Calculated properties

Q: What does GGA-PBEsol give for ordered AlTe<sub>0.5</sub>S<sub>0.5</sub> in R-3m?
A: The D(E) averaged from about 0.2 eV below to about 0.2 eV above E<sub>F</sub> is 0.422 states/eV per atom and the avg. Fermi velocity v<sub>F</sub> is 7.094 10⁵ m/s.

Task: estimate the rigid-ion Morse (force field) result for cubic BaZrO3 in Pm-3m (+1.5% biaxial strain in the (001) plane).
Answer: volume 15.1 Å3/atom
When unstrained BaZrO3 (Pm-3m) is measured, the volume is 14.73 Å³/atom (diffraction).